First-principles data

O3-sodium cobalt oxide (R-3m) / SevenNet-0 (machine-learned potential) / lowest ω_opt(Γ) (< 0 if imaginary): 134.5 cm^-1
GaAl4PAs4 (R3m), +2% isotropic strain within the (0001) plane / r2SCAN meta-GGA / static ε_r: 11.0
SnCSi2O8 (Cmmm) / DFT (PBE) (remark: without LO-TO splitting) / highest-frequency Γ mode without LO–TO splitting: 926 cm^-1
LiMnOS (R3m), pressurized to 8 GPa / PET-OMat-S (machine-learned potential) / cell volume per atom: 11.7 Å3/atom
TaTi2NbSi8 (Amm2) / PET-OMAD-S (machine-learned potential) / bulk modulus B_0: 146 GPa
wurtzite CuCl (P63mc) / HSE06 hybrid DFT / calculated energy gap: 2.47 eV; vs lab value: CuCl (F-43m): band gap 3.4 eV (4 K)
WMoS4 (Cm) / GFN1-xTB (tight binding) (remark: doubtful) / CBM effective mass: 0.80 m0
CdSnSSe (P4/mmm) / DFT (PBE) / bulk modulus B_0: 57 GPa
ordered Sn0.25Si0.75O2 (C2), uniaxial strain ε = -0.5% along [001] / DFT-LDA / hole conductivity effective mass (directional harmonic mean): 3.284 m0 / energy relative to the unstrained structure: 0.131 meV per atom / applied uniaxial stress (σ > 0 for tension): -0.195 GPa
high quartz (silica), pressurized to 10 GPa / DFT (PBE) (remark: doubtful) / hole conductivity effective mass (directional harmonic mean): 2.341 m0
ordered MoS1.5Se0.5 (P-3m1), under +1.5% shear between [1-100] and [11-20] / MACE-MPA-0+D3(BJ) (machine-learned potential) / energy relative to the unstrained structure: 1.357 meV per atom / stress in shear: 1.578 GPa
GaAlCO (P3m1) / revPBE (remark: without LO-TO splitting) / highest-frequency Γ mode without LO–TO splitting: 655 cm^-1